Simulation summary

Calculations on L10 CoPt (P4/mmm) with PET-OMat-S (machine-learned potential) (remark: without LO-TO splitting) yield a top zone-centre optical mode of 206 cm^-1.
Calculations on wurtzite MgTe (under uniaxial strain of -3% in the [11-20] direction) with PBEsol (remark: without LO-TO splitting) yield a top zone-centre optical mode of 266 cm^-1.
In experiments on CdS (F-43m), the highest zone-centre phonon is 246 cm⁻¹ (film, 4.1 nm, 100 K, in situ resonant Raman). With PBEsol+D3(BJ), we obtain for rock-salt CdS (Fm-3m) (+4.5% uniaxial strain along [001]) (remark: without LO-TO splitting) a top zone-centre optical mode of 189 cm^-1.
Calculations on InAlS3 (Cmc21) with rVV10 (remark: without LO-TO splitting) yield a top zone-centre optical mode of 455 cm^-1.